DFT results

ordered Cd$_{0.5}$Zn$_{0.5}$Se$_{0.25}$Te$_{0.75}$ (space group #115) by DFT (LDA) -> Debye temperature from elastic constants 198.5 K
MgZrZn$_2$ (space group #123) by SOGGA (remark: without LO-TO splitting) -> top zone-centre optical mode 249 cm-1
Ag$_2$HgSnS$_2$Se$_2$ (space group #42), (001) plane strained biaxially by +2.4% by PET-OMAD-S (machine-learned potential) -> strain energy 3.453 meV/atom, mean biaxial stress (tension positive) 0.907 GPa
NiCN$_2$ (space group #166), (0001) plane strained biaxially by -3% by DFT (PBEsol) (remark: doubtful: two programs disagree under PBEsol) -> theoretical bandgap energy 0.00 eV
HfZrHgIn (space group I4/mmm), at 15 GPa by DFT (r2SCAN) -> lattice parameter along the a axis 4.266 Å, lattice constant c 16.74 Å, crystallographic density D$_x$ 12.76 g/cm^3, average nearest-neighbor distance 2.977 Å, average distance from the Hg site to its 12 nearest neighbors 2.988 Å
Ca$_2$Cd$_3$Se$_4$Te (space group #8), under uniaxial strain of +2.25% in the [100] direction by hybrid DFT (HSE06) -> wavenumber of the lowest-lying optical phonon at the Brillouin zone centre (negative if imaginary) 25.16 cm-1
CoIn$_4$ (space group #139) by TM (remark: doubtful: it includes the strain energy of another functional's geometry) -> E$_f$ 0.11 eV/atom
ScNi (space group Pm-3m) by r²SCAN+SOC -> N(E) within ~0.2 eV of E$_F$ 0.650 states/eV per atom
AgHg2InSe4 (space group I-42m), -1% biaxial strain in the (001) plane by DFT (r2SCAN) -> lattice strain perpendicular to the (001) planes 1.515 %
BaGeTe2 (space group R-3m) by DFT (PBEsol) -> mean atomic volume 33.5 Å³/atom
Au2AgGa (space group P4/mmm), on the lattice of Pd2AgGa by DFT (PBEsol) -> N(E) within ~0.2 eV of E$_F$ 0.266 states/eV per atom, average v$_F$ 10.38 10⁵ m/s, Drude plasma energy ħω_p averaged over directions 8.792 eV, unscreened plasma energy in the basal plane 8.898 eV, c-axis Drude plasma frequency 8.576 eV, direction-averaged ρλ 8.277 10⁻¹⁶ Ω m²
Mn2AlB2 MAB phase (space group Cmmm), +2% biaxial strain in the (001) plane by DFT (r2SCAN) -> mean atomic volume 9.2 Å³/atom; vs measured: unstrained Mn2AlB2 (Cmmm): volume = 9.35 Å³/atom (diffraction)
Ba$_2$Ag$_2$SO$_3$ (space group #69) by MACE-MPA-0 (machine-learned potential) -> mean atomic volume 20.0 Å³/atom
SrIn$_2$O$_4$ (space group #62) by M05 -> theoretical bandgap energy 4.46 eV; vs measured: band gap = 3.6 eV (tunnel structure)
Ba2Au (space group P-3m1), +1.5% shear strain between [11-20] and [0001] by PET-OMat-S (machine-learned potential) -> strain energy -0.699 meV/atom, shear stress σ$_s$ -0.211 GPa
As$_2$SSe$_2$ (space group #166) by vdW-DF-cx -> mean atomic volume 22.0 Å³/atom